{"formula": "Cs2Rb6VO6", "sg": "P63cm", "xc": "PBE+U", "average volume per atom [Å3/atom]": 30.4}
{"formula": "GeSi4C", "sg": "P3m1, trigonal", "case": "+2% (0001) biaxial strain, out-of-plane dimension fixed", "xc": "vdW-DF-cx", "DOS near EF (about ±0.2 eV) [states/eV per atom]": 0.112}
{"formula": "cesium copper indium iodide Cs2CuInI6", "sg": "Fm-3m, cubic", "xc": "MACE-MPA-0+D3(BJ) (machine-learned potential)", "average volume per atom [Å3/atom]": 39.0}
{"formula": "cubic cesium tin bromide", "xc": "r²SCAN", "polycrystalline Poisson's ratio ν (Hill average)": 0.306, "polycrystalline P-wave velocity [km s⁻¹]": 2.939, "vt (polycrystal) [km s⁻¹]": 1.554, "ΘD (elastic) [K]": 151.4}
{"formula": "SrCd2As2", "sg": "P-3m1", "case": "+3% uniaxial strain along [1-100], other dimensions held", "xc": "GGA-PBEsol", "frequency of the lowest Γ-point optical mode (negative values denote imaginary frequencies) [1/cm]": 57.96}
{"formula": "Ge2SiC", "sg": "Pmm2, orthorhombic", "case": "-1% strain applied along the [010] axis", "xc": "GGA-PBE", "DOS near EF (about ±0.2 eV) [states/eV per atom]": 0.234, "mean magnitude of the group velocity on the Fermi surface [10⁵ m/s]": 9.145, "strain energy per atom [meV per atom]": 0.862, "uniaxial tensile stress (negative in compression) [GPa]": -1.536}
{"formula": "SnTi2O6", "sg": "C2", "xc": "B3LYP+D3(BJ)-ATM", "theoretical band gap [eV]": 5.58}
{"formula": "ordered Na0.8Li0.2Br", "sg": "I4/mmm, tetragonal", "xc": "GGA-PBEsol", "average volume per atom [Å3/atom]": 25.1}
{"formula": "cobalt nickel silicide Co3Ni2Si10", "sg": "C2/m, monoclinic", "xc": "r²SCAN", "DOS near EF (about ±0.4 eV) [states/eV per atom]": 0.206}
{"formula": "CoNi2GeSi2", "sg": "Pm, monoclinic", "case": "(001) biaxial strain, ε = +1.5%", "xc": "PET-OMat-S (machine-learned potential)", "strain energy per atom [meV per atom]": 2.913, "mean in-plane stress (negative in compression) [GPa]": 2.577}
{"formula": "ordered WS1.5Se0.5", "sg": "Cm, monoclinic", "xc": "rev-vdW-DF2", "remark": "doubtful: it includes the strain energy of another functional's geometry", "formation energy [eV atom⁻¹]": -0.89}
{"formula": "BaSrHfZrO6", "sg": "P4/nmm, tetragonal", "xc": "GGA-PBE", "remark": "doubtful: it includes the strain energy of another functional's geometry", "energy per atom referenced to the F-43m atomic arrangement [meV per atom]": 0.596}
{"formula": "barium calcium vanadium oxide BaCaV2O6", "sg": "P-6m2, hexagonal", "xc": "LDA", "magnetic moment [Bohr magnetons per atom]": 0.04}
{"formula": "scandium gallium aluminum arsenide Sc4GaAlAs6", "sg": "P3m1, trigonal", "xc": "GGA-PBEsol", "average volume per atom [Å3/atom]": 26.1}
{"formula": "rock-salt CsH", "sg": "Fm-3m", "xc": "GGA-PBEsol", "average volume per atom [Å3/atom]": 30.5, "lab value": "volume 32.40 Å³/atom (diffraction)"}
{"formula": "niobium tungsten oxide NbWO4", "sg": "Cmmm, orthorhombic", "case": "(001) biaxial strain, ε = -0.8%", "xc": "AM05", "strain energy per atom [meV per atom]": 2.385, "mean in-plane stress (negative in compression) [GPa]": -4.344}
{"formula": "CdSbTe3", "sg": "C2/m, monoclinic", "xc": "MACE-MPA-0 (machine-learned potential)", "remark": "doubtful: it includes the strain energy of another functional's geometry", "formation energy [eV atom⁻¹]": -0.02}
{"formula": "platinum ditelluride", "case": "two-dimensional crystal", "xc": "GGA-PBEsol", "theoretical minimum direct band gap [eV]": 1.058}
{"formula": "ordered PbS0.2Te0.8", "sg": "I4/mmm, tetragonal", "case": "-1.5% strain applied along the [100] axis", "xc": "GGA-PBE", "theoretical minimum direct band gap [eV]": 0.435}
{"formula": "smithsonite (zinc carbonate)", "sg": "R-3c, rhombohedral", "xc": "GGA-PBEsol", "directional harmonic mean hole mass ⟨1/mh*⟩⁻¹ [m_e]": 1.584}
{"formula": "tantalum niobium vanadium oxide TaNb2VO10", "sg": "Pm, monoclinic", "case": "-2.4% strain applied along the [010] axis", "xc": "GGA-PBE", "strain energy per atom [meV per atom]": 5.361, "uniaxial tensile stress (negative in compression) [GPa]": -4.996}
{"formula": "ordered In0.25Ga0.75Sb", "sg": "Pmm2, orthorhombic", "case": "[001]–[100] shear strain: +5.4%", "xc": "GGA-PBE", "mean nearest-neighbor separation [Å]": 2.695, "minimum first-shell coordination distance d_min of Ga [Å]": 2.675, "maximum first-shell bond length around gallium [Å]": 2.745}
{"formula": "TaNbO5", "sg": "P1", "case": "P1 order with 33% unlike pairs", "xc": "optB88-vdW", "formation energy [eV atom⁻¹]": -3.11}
{"formula": "C15 Laves phase BaPd2", "case": "(001) biaxial strain, ε = +1.6%", "xc": "LDA", "theoretical band gap [eV]": 0.00}
{"formula": "yttrium scandium titanium oxide YScTi2O7", "sg": "C2, monoclinic", "case": "+1% strain applied along the [100] axis", "xc": "GGA-PBEsol", "directional harmonic mean hole mass ⟨1/mh*⟩⁻¹ [m_e]": 1.691, "strain energy per atom [meV per atom]": 0.550, "uniaxial tensile stress (negative in compression) [GPa]": 1.300}
{"formula": "hafnium vanadium nitride HfVN2", "sg": "P4/mmm, tetragonal", "xc": "GGA-PBE", "remark": "doubtful", "magnetic moment [Bohr magnetons per atom]": 0.39}
{"formula": "calcite calcium carbonate", "case": "(0001) biaxial strain, ε = -0.8%", "xc": "PET-OMat-S (machine-learned potential)", "strain energy per atom [meV per atom]": 0.748, "mean in-plane stress (negative in compression) [GPa]": -1.241}
{"formula": "magnesium nickel chromium oxide MgNiCr4O8", "sg": "F-43m, cubic", "case": "(111) biaxial strain, ε = +3.6%", "xc": "PET-OMat-S (machine-learned potential)", "strain energy per atom [meV per atom]": 25.66, "mean in-plane stress (negative in compression) [GPa]": 10.04}
{"formula": "aluminum niobate", "sg": "P-4m2, tetragonal", "xc": "r²SCAN", "average volume per atom [Å3/atom]": 9.8}
{"formula": "ordered AlSb0.75As0.25", "sg": "Amm2, orthorhombic", "case": "(001) biaxial strain, ε = +1.6%", "xc": "HSE06", "theoretical band gap [eV]": 0.84}
{"formula": "Pb3C2Ge", "sg": "I-4m2", "xc": "LDA", "formation energy [eV atom⁻¹]": 0.79}
{"formula": "TiNbGe2Si2", "sg": "C2, monoclinic", "case": "[100]–[010] shear strain: +2.25%", "xc": "GGA-PBE", "mean nearest-neighbor separation [Å]": 2.596, "minimum first-shell coordination distance d_min of Nb [Å]": 2.622, "maximum first-shell bond length around niobium [Å]": 2.887}